First-principles data

Q: What does rev-vdW-DF2 give for orthorhombic ZnSnSCl2 in #63 (ε_[001] = +1.6%, uniaxial)?
A: The strain energy per atom is 0.671 meV/atom and the σ (uniaxial, tension positive) is 0.617 GPa.

Q: What does DFT (r2SCAN) give for tetragonal MnIrPt6 in #139 (ε_biax = +2.4% in the (001) plane)?
A: The a is 5.673 angstrom, the c-axis length is 7.596 angstrom, the density ρ is 19.26 g cm⁻³, the mean nearest-neighbour (NN) spacing is 2.762 angstrom, the minimum first-shell coordination distance d_min of Pt is 2.762 angstrom and the d_max from Pt to its first coordination shell is 2.837 angstrom.

Task: estimate the hybrid DFT (HSE06) result for Ag3InAl2Se6 in I-4.
Answer: calculated band gap Eg 1.81 eV

Q: What does DFT (PBEsol) give for HfTaAl in P63/mmc?
A: The lowest Γ-point phonon frequency excluding acoustic modes (imaginary reported as negative) is 75.42 cm^-1.

Task: estimate the r²SCAN+rVV10 result for VNi2Al in P4/mmm (-1% biaxial strain in the (001) plane).
Answer: calculated band gap Eg 0.00 eV
Measurements on unstrained VNi2Al (Heusler, Fm-3m) find a band gap of 0 eV (a metal, no gap).

Task: estimate the SCAN+rVV10 result for hexagonal CuCNO in #186.
Answer: calculated minimum direct band gap 1.644 eV

Q: What does DFT (r2SCAN) give for In4SeS in R-3m (at 1 GPa)?
A: The density of states within about 0.4 eV of the Fermi energy is 0.319 states/eV per atom.

Task: estimate the OFR2 result for Al3Ga4N4As3 in Imm2 (on the lattice of Al3Ga4N4P3).
Answer: calculated band gap Eg 0.00 eV

Q: What does HSE06+D3 give for monoclinic InGaAlTe3 in #8 (biaxially strained by +2.4% in the (001) plane, cell otherwise fixed)?
A: The calculated minimum direct band gap is 1.810 eV, the strain energy per atom is 5.635 meV/atom and the average in-plane stress (tensile positive) is 1.110 GPa.

Task: estimate the hybrid DFT (HSE06) result for triclinic Cr2MoNb2N5 in #1 (remark: doubtful).
Answer: calculated band gap Eg 0.00 eV

Q: What does optB88-vdW give for orthorhombic K2O in #62?
A: The atomic volume is 19.9 Å³/atom.
In experiments on K2O (Fm-3m), the volume is 22.22 Å³/atom (diffraction).

Task: estimate the DFT (r2SCAN) result for tetragonal SrCu2O2 in #141 (ε_biax = -1% in the (001) plane).
Answer: out-of-plane strain normal to (001) 0.724 %